hexagonal tungsten carbide [P-6m2], substitutional Re impurity at the W site, 1 in 18 by hybrid DFT (HSE06) → density of states within about 0.4 eV of the Fermi level 0.080 states/eV per atom
V3PO7 [R3m], (11-20) slab, 12.0 Å film by HISS → net moment 0.5 μB/atom
AgPbSeF [P4/nmm] by DFT (PBEsol) → volume 20 Å³/atom
Ti3V2Al [Cmmm] by DFT (PBEsol) → transverse speed of sound in a polycrystal 2.676 km/s, elastic Debye temperature 364.2 K
GaAlAsSb [Pmc21], (110) slab, 14.4 Å film by DFT (r2SCAN) → ionization energy 5.0 eV
TaNi3 [R-3m], (0001) slab, 19.2 Å film by EAM (force field) → surface energy 2.1 J/m2
Bi3PS3 [P21/m], substitutional As impurity at the S site (site 2 of 3), 1 in 12 by DFT (r2SCAN) → lattice constant a 8.197 Å, lattice constant b 4.062 Å, lattice constant c 11.66 Å, mean distance from the doped site to its 3 nearest neighbours 2.798 Å, change in volume per atom -0.381 %
post-perovskite magnesium metagermanate, substitutional Nb impurity at the Ge site, 1 in 6 by hybrid DFT (HSE06) → calculated widest gap near the Fermi level 2.577 eV, calculated gap between filled and empty levels 1.718 eV, net spin moment of the cell 1 μB, largest spin moment on one atom 0.511 μB; vs measured: undoped MgGeO3 (Pbca): optical gap 5.68 eV (polycrystal, 295 K, diffuse reflectance)